- w-BN, at 7.5 GPa: PBEsol on HSE06 bands+SOC direction-averaged μe at 300 K 2985 cm²/Vs, basal-plane electron mobility at 300 K 2667 cm²/Vs, μe along c at 300 K 3620 cm²/Vs, directionally averaged hole mobility at 300 K 550.8 cm²/Vs, μh in the basal plane at 300 K 612.5 cm²/Vs, hole mobility along the c axis at 300 K 427.4 cm²/Vs; vs measured: BN (cubic, F-43m): hole mobility = 500 cm²/(V s) (300 K, p-type, acceptor concentration 5e18 cm-3), hole mobility = 500 cm²/(V s) (5e+18 carriers per cm³, Hall mobility, p-type); BN (cubic, F-43m) at ambient pressure: electron mobility = 200 cm²/(V s) (300 K); BN (zincblende, F-43m): electron mobility = 200 cm²/(V s) (n-type, highest achieved, donor density 6e16 cm-3)
- rutile GeO2, -3.6% biaxial strain in the (001) plane: PBEsol on HSE06 bands+SOC direction-averaged μe at 300 K 415.7 cm²/Vs, electron mobility (strain-plane average, 300 K) 360.7 cm²/Vs, electron mobility perpendicular to the strained plane at 300 K 525.6 cm²/Vs
- zinc-blende BeS: PBEsol on HSE06 bands+SOC direction-averaged μe at 300 K 571.3 cm²/Vs, directionally averaged hole mobility at 300 K 152.3 cm²/Vs
- zinc-blende ZnO, +3% biaxial strain in the (111) plane: PBEsol on HSE06 bands+SOC direction-averaged μe at 300 K 342.2 cm²/Vs, electron mobility (strain-plane average, 300 K) 361.4 cm²/Vs, electron mobility perpendicular to the strained plane at 300 K 303.9 cm²/Vs; vs measured: unstrained ZnO (wurtzite, P63mc): electron mobility = 200 cm²/(V s) (bulk)
- CdMgSSe (space group R3m): PBEsol on HSE06 bands+SOC direction-averaged μe at 300 K 288.9 cm²/Vs, basal-plane electron mobility at 300 K 289.3 cm²/Vs, μe along c at 300 K 288.1 cm²/Vs, directionally averaged hole mobility at 300 K 19.83 cm²/Vs, μh in the basal plane at 300 K 22.24 cm²/Vs, hole mobility along the c axis at 300 K 15.03 cm²/Vs
- AlB3N4 (space group P-4m2), -2.25% biaxial strain in the (100) plane: PBEsol on HSE06 bands+SOC direction-averaged μe at 300 K 377.2 cm²/Vs, electron mobility (strain-plane average, 300 K) 413.0 cm²/Vs, electron mobility perpendicular to the strained plane at 300 K 305.6 cm²/Vs, directionally averaged hole mobility at 300 K 73.03 cm²/Vs, in-plane averaged hole mobility μh (strained plane, T = 300 K) 102.0 cm²/Vs, 300 K hole mobility in the direction normal to the strained plane 15.20 cm²/Vs
- CuAu-ordered GaAlN2 (space group P-4m2): PBEsol on HSE06 bands+SOC direction-averaged μe at 300 K 1013 cm²/Vs, basal-plane electron mobility at 300 K 1078 cm²/Vs, μe along c at 300 K 883.0 cm²/Vs, directionally averaged hole mobility at 300 K 62.47 cm²/Vs, μh in the basal plane at 300 K 66.41 cm²/Vs, hole mobility along the c axis at 300 K 54.59 cm²/Vs; vs measured: Al0.5Ga0.5N (alloy, P63mc): electron mobility = 74 cm²/(V s) (film, 4.4e+18 carriers per cm³, n-type, Si-In co-doped); Al0.5Ga0.5N (alloy, wurtzite, P63mc): hole mobility = 2.7 cm²/(V s) (film, 2.2e+17 carriers per cm³, p-type, Mg-doped, on AlN/sapphire template)
- rhombohedral AlScN2 (space group R3m, No. 160): PBEsol on HSE06 bands+SOC direction-averaged μe at 300 K 33.62 cm²/Vs, basal-plane electron mobility at 300 K 25.58 cm²/Vs, μe along c at 300 K 49.68 cm²/Vs
- cubic GaP, +0.5% biaxial strain in the (001) plane: PBEsol on HSE06 bands+SOC direction-averaged μe at 300 K 411.4 cm²/Vs, electron mobility (strain-plane average, 300 K) 550.6 cm²/Vs, electron mobility perpendicular to the strained plane at 300 K 133.1 cm²/Vs, directionally averaged hole mobility at 300 K 277.4 cm²/Vs, in-plane averaged hole mobility μh (strained plane, T = 300 K) 264.3 cm²/Vs, 300 K hole mobility in the direction normal to the strained plane 303.5 cm²/Vs; vs measured: unstrained GaP (F-43m): hole mobility = 150 cm²/(V s) (300 K, handbook's upper value for pure samples); unstrained GaP (zincblende, F-43m): electron mobility = 160 cm²/(V s) (300 K, drift mobility)
- tetragonal Al2GaBN4 (space group I-42m, No. 121), +1.6% biaxial strain in the (100) plane: PBEsol on HSE06 bands+SOC direction-averaged μe at 300 K 624.0 cm²/Vs, electron mobility (strain-plane average, 300 K) 562.8 cm²/Vs, electron mobility perpendicular to the strained plane at 300 K 746.5 cm²/Vs, directionally averaged hole mobility at 300 K 100.3 cm²/Vs, in-plane averaged hole mobility μh (strained plane, T = 300 K) 80.10 cm²/Vs, 300 K hole mobility in the direction normal to the strained plane 140.8 cm²/Vs
- wurtzite ZnS (space group P63mc, No. 186), -1% biaxial strain in the (11-20) plane: PBEsol on HSE06 bands+SOC direction-averaged μe at 300 K 463.9 cm²/Vs, electron mobility (strain-plane average, 300 K) 461.4 cm²/Vs, electron mobility perpendicular to the strained plane at 300 K 468.8 cm²/Vs, directionally averaged hole mobility at 300 K 53.57 cm²/Vs, in-plane averaged hole mobility μh (strained plane, T = 300 K) 61.57 cm²/Vs, 300 K hole mobility in the direction normal to the strained plane 37.56 cm²/Vs; vs measured: unstrained ZnS (phase not stated): electron mobility = 165 cm²/(V s) (300 K, drift mobility), hole mobility = 10 cm²/(V s) (single crystal, 300 K)
- tetragonal InSc2N3 (space group I4/mmm, No. 139), -2.4% uniaxial strain along [001]: PBEsol on HSE06 bands+SOC direction-averaged μe at 300 K 289.5 cm²/Vs, electron mobility parallel to the applied stress at 300 K 0.767 cm²/Vs, mean electron mobility transverse to the applied stress at 300 K 433.8 cm²/Vs, longitudinal hole mobility μh (along the stress, T = 300 K) 15.99 cm²/Vs
- trigonal ZnSiN2 (space group P3m1, No. 156), +2% biaxial strain in the (10-10) plane: PBEsol on HSE06 bands+SOC direction-averaged μe at 300 K 443.4 cm²/Vs, electron mobility (strain-plane average, 300 K) 443.1 cm²/Vs, electron mobility perpendicular to the strained plane at 300 K 444.0 cm²/Vs, directionally averaged hole mobility at 300 K 38.50 cm²/Vs, in-plane averaged hole mobility μh (strained plane, T = 300 K) 18.00 cm²/Vs, 300 K hole mobility in the direction normal to the strained plane 79.48 cm²/Vs
- tetragonal AlGaP2 (space group P-4m2, No. 115), -1% biaxial strain in the (001) plane: PBEsol on HSE06 bands+SOC (remark: doubtful) direction-averaged μe at 300 K 251.5 cm²/Vs, electron mobility (strain-plane average, 300 K) 189.2 cm²/Vs, electron mobility perpendicular to the strained plane at 300 K 376.2 cm²/Vs
- B3 AlP, +2% biaxial strain in the (001) plane: PBEsol on HSE06 bands+SOC direction-averaged μe at 300 K 583.5 cm²/Vs, electron mobility (strain-plane average, 300 K) 734.1 cm²/Vs, electron mobility perpendicular to the strained plane at 300 K 282.4 cm²/Vs, directionally averaged hole mobility at 300 K 234.6 cm²/Vs, in-plane averaged hole mobility μh (strained plane, T = 300 K) 197.5 cm²/Vs, 300 K hole mobility in the direction normal to the strained plane 308.8 cm²/Vs; vs measured: unstrained AlP (F-43m): electron mobility = 80 cm²/(V s) (295 K, Hall mobility)
- trigonal AlYN2 (space group P3m1, No. 156): PBEsol on HSE06 bands+SOC direction-averaged μe at 300 K 355.2 cm²/Vs, basal-plane electron mobility at 300 K 397.1 cm²/Vs, μe along c at 300 K 271.3 cm²/Vs